Computed values

- CaLaSi2 (001) surface (Cmcm), 13.1 Å film: HSE E_vac − E_F 3.68 eV
- Sr2CuGaO3S (P4/nmm): MACE-MPA-0+D3(BJ) (machine-learned potential) cell volume per atom 14.7 Å³/atom
- NbV3Mo2Si2 (Pmm2): r²SCAN bulk modulus B_0 222 GPa
- LaO2 (100) surface (Immm), 11.1 Å film: HSE12+SOC theoretical band gap 2.90 eV
- Sn3SiSe6O2 (C222): r²SCAN cell volume per atom 22.4 Å³/atom
- chromium (Pm-3n): N12 density of states N(E) averaged over approximately E_F ± 0.4 eV 0.923 states/eV per atom
- SnZrO3 (R-3), neutral Sn vacancy, 40-atom cell, from the pure elements: optB86b-vdW (remark: doubtful: it includes the strain energy of another functional's geometry) defect formation energy 4.04 eV
- cubic perovskite barium ruthenate: HSE net magnetic moment μ 0.42 Bohr magnetons per atom; vs experimental value: saturation moment per atom 0.16 μB (3C cubic perovskite)
- WMoSi4C6 (P3m1), neutral C vacancy (site 2 of 6), 48-atom cell: r²SCAN average outward displacement of the defect's nearest neighbors 0.216 Å, greatest distance moved by any host atom 0.647 Å
- La4YSn3 (100) surface (I4/mcm), 12.4 Å film: r2SCAN+SOC specific surface energy 0.96 J m-2
- Mg6CuGa (Amm2), Mn-on-Mg substitution (site 2 of 4), 1 in 24: r²SCAN density of states N(E) averaged over approximately E_F ± 0.4 eV 0.329 states/eV per atom, spin polarization ratio near the Fermi energy -7.03 %, cell spin magnetic moment 3.765 μ_B, largest local spin magnetic moment μ_spin 3.969 μ_B
- Sc2IrCo (Fm-3m), neutral Co-on-Ir antisite, 32-atom cell: WC density of states N(E) averaged over approximately E_F ± 0.4 eV 0.440 states/eV per atom, spin polarization ratio near the Fermi energy 13.25 %, cell spin magnetic moment 2.432 μ_B, largest local spin magnetic moment μ_spin 0.554 μ_B
- BaTiS4 (C2/c): r²SCAN (remark: doubtful) conduction-band effective mass 2.59 m₀
- Mg2SiO4 (Fd-3m), Mo substituting for Mg, 1 in 16: HSE cell parameter a 8.095 Å, average of the 6 shortest interatomic distances from the doping site 2.148 Å, relative variation of the volume per atom 1.323 %
- Cs2InBiI6 (10-10) surface (R-3), 7.7 Å film: BEEF-vdW electron affinity 4.03 eV
- TiMo2Se2Te4 (P3m1), Sb-on-Te substitution (site 2 of 4), 1 in 16: LDA (remark: doubtful) cell spin magnetic moment 0.000 μ_B, largest local spin magnetic moment μ_spin 0.000 μ_B
- wurtzite indium phosphide, Bi-on-In substitution, 1 in 24: HSE theoretical largest E_g near the Fermi energy 0.911 eV, theoretical energy gap between occupied and unoccupied states 0.911 eV; vs experimental value: InP (P63mc): band gap 1.42 eV (nanostructure, 300 K, photoluminescence)
- MgPb2Se3 (10-10) surface (P-3m1), 3.6 Å film: SevenNet-l3i5 (machine-learned potential) specific surface energy 0.37 J m-2
- Nb3VO10 (P1): GGA-PBEsol hole effective mass m_h* harmonically averaged over directions 3.163 m₀, E_mix (ref. Nb2O5 and V2O5, both C2/c) 10.71 meV per atom
- calcium hexafluorotitanate, slab model of the (001) surface, about 8 Å thick, with Br for the outermost F: HSE ionization energy 8.45 eV
- cobalt(II) oxide (10-10) surface (P63mc), 9.3 Å film: r²SCAN (remark: not the ground state; doubtful: it includes the strain energy of another functional's geometry) specific surface energy -0.43 J m-2
- CdHg5Te6 (P1), Zn-on-Hg substitution (site 3 of 5), 1 in 10: GGA-PBEsol substitution energy E_sub -0.42 eV
- chalcopyrite zinc silicon arsenide, Co-on-Zn substitution, 1 in 8: HLE16 cell spin magnetic moment 3.001 μ_B, largest local spin magnetic moment μ_spin 2.111 μ_B
- Ba2ZnO3 (C2/c), Fe-on-Zn substitution, 1 in 4: GGA-PBEsol cell spin magnetic moment 4 μ_B, largest local spin magnetic moment μ_spin 3.103 μ_B
- Co6Pd (11-20) surface (R-3m), 3.8 Å film: r²SCAN density of states N(E) averaged over approximately E_F ± 0.2 eV 1.002 states/eV per atom, spin polarization ratio near the Fermi energy -71.64 %, largest local spin magnetic moment μ_spin 2.194 μ_B
- VW3 (110) surface (Fm-3m), 4.4 Å film: WC (remark: doubtful: it includes the strain energy of another functional's geometry) specific surface energy 3.38 J m-2
- MgMoN2 (P63/mmc), Bi substituting for Mg, 1 in 8: rev-vdW-DF2 (remark: doubtful: it includes the strain energy of another functional's geometry) substitution energy E_sub 8.38 eV
- In5P4As (100) surface (I-4), 18.7 Å film: r²SCAN electron affinity 3.61 eV
- vanadium disulfide (Cmce): rev-vdW-DF2 cell volume per atom 16.8 Å³/atom
- TiRhCoZn (110) surface (F-43m), 10.4 Å film: r²SCAN density of states N(E) averaged over approximately E_F ± 0.2 eV 0.591 states/eV per atom
- Ir2Rh (100) surface (I4/mmm), 4.0 Å film: LDA E_vac − E_F 4.52 eV
- Hf4SiP (101) surface (P4/mcc), 10.1 Å film: BLYP density of states N(E) averaged over approximately E_F ± 0.2 eV 0.613 states/eV per atom